Computed values

With SevenNet-l3i5 (machine-learned potential), we obtain for Sc4RuPd2Zn [C2/m] an atomic volume of 18 Å³ per atom.

Calculations on ordered Cs0.25K0.75Au [Im-3m] with AM05 yield an atomic volume of 32 Å³ per atom.

Calculations on HoFe2B2 [I4/mmm] with PBEsol yield an atomic volume of 12 Å³ per atom.

With PET-MAD-S 1.6 (machine-learned potential), we obtain for CaScSe2 [P4/nmm] an atomic volume of 23 Å³ per atom.

Calculations on Ni5PdAgBi [Amm2] with HSE06 (remark: doubtful: the cell isn't fully relaxed) yield an atomic volume of 14 Å³ per atom.

Calculations on SrMg2PtSi [I4mm] with r2SCAN yield an atomic volume of 22 Å³ per atom.

With rigid-ion Morse (force field), we obtain for ordered Sr0.75Ca0.25ZnO2 [Pm] an atomic volume of 13 Å³ per atom.

With PBEsol, we obtain for YScSb2 [P-3m1] an atomic volume of 27 Å³ per atom.

Calculations on MoCuAl4 [P4/mmm] with r²SCAN+SOC yield an atomic volume of 17 Å³ per atom.

With r2SCAN, we obtain for AgAs2 [P21/c] an atomic volume of 23 Å³ per atom.

Calculations on mercury telluride [P42/mnm] with MACE-MPA-0+D3(BJ) (machine-learned potential) yield an atomic volume of 37 Å³ per atom. Experimentally, HgTe (F-43m) has a volume of 33.85 Å³/atom (diffraction).

With r2SCAN, we obtain for Cs2AgCuCl6 [I4/mmm] an atomic volume of 27 Å³ per atom.